First-principles data

compound & symmetry & functional & result & measured \\
\hline
MgGaF5 & C2221, #20 & HSE06 & calculated minimum direct band gap 8.44 eV; calculated band gap with SOC 8.33 eV & - \\
orthorhombic SiS2 & Ibam & r2SCAN & calculated minimum direct band gap 3.61 eV & - \\
KSrPS4 & Pnma & HSE06 & calculated minimum direct band gap 3.75 eV & band gap 3.92 eV (orthorhombic, TlEuPS4 type, powder, 300 K, UV-vis diffuse reflectance) \\
As2Te2Se & R-3m, #166 & HSE06 & calculated minimum direct band gap 1.10 eV & - \\
NaLi2Bi & Fm-3m, #225 & HSE06 & calculated minimum direct band gap 1.07 eV; calculated band gap with SOC 0.20 eV & - \\
Ca3Ga(BO3)3 & R-3, #148 & HSE06 & calculated minimum direct band gap 6.59 eV; calculated band gap with SOC 6.56 eV & - \\
Sc2(CN2)3 & R-3c, #167 & HSE06 & calculated minimum direct band gap 4.71 eV & - \\
CdGaSbTe & R3m, #160 & HSE06 & calculated minimum direct band gap 0.60 eV; calculated band gap with SOC 0.33 eV & - \\
Sr2CaF6 & Immm & HSE06 & calculated minimum direct band gap 9.16 eV & - \\
Tl2CN2 & P-1, #2 & HSE06+D3 & calculated minimum direct band gap 2.54 eV; volumetric mass density 7.53 g/cm³; energy relative to competing phases 196 meV/atom & - \\
Cd2Zn2Te3Se & C2 & HSE06 & calculated minimum direct band gap 1.76 eV; calculated band gap with SOC 1.52 eV & - \\
LaCu3Fe4O12 & Im-3 & r2SCAN+U & calculated minimum direct band gap 1.02 eV & - \\
KZnSb & P-6m2 & HSE06 & calculated minimum direct band gap 1.32 eV; calculated band gap with SOC 0.98 eV & - \\
Cs2LiBr3 & Cmcm, #63 & HSE06 & calculated minimum direct band gap 5.68 eV; calculated band gap with SOC 5.53 eV & - \\
beta-Cu(H2PO2)2 & - & HSE06 & calculated minimum direct band gap 4.31 eV & - \\
SrMnN2 & P21/c, #14 & r2SCAN & calculated minimum direct band gap 0.47 eV; calculated band gap with SOC 0.21 eV & - \\
FeSi2 & Cmce & HSE06 & calculated minimum direct band gap 1.69 eV & smallest direct gap 0.85 eV (beta, optical) \\
SnB4O7 & Pmn21 & HSE06 & calculated minimum direct band gap 5.45 eV & - \\
MgHgS2 & Pmn21, #31 & HSE06 & calculated minimum direct band gap 1.92 eV & - \\
BiInO3 & Pna21, #33 & HSE06 & calculated minimum direct band gap 4.31 eV & - \\
In2GeSe & I-42d, #122 & HSE06 & calculated minimum direct band gap 0.49 eV & - \\
K3Cu3As2 & R-3m, #166 & HSE06 & calculated minimum direct band gap 2.06 eV; calculated band gap with SOC 2.03 eV & - \\
BiInS2 & R-3m, #166 & HSE06 & calculated minimum direct band gap 0.24 eV; calculated band gap with SOC 0.14 eV; volumetric mass density 6.08 g/cm³; energy relative to competing phases 168 meV/atom & - \\
Cs2MoS4 & Pnma, #62 & HSE06 & calculated minimum direct band gap 2.55 eV & - \\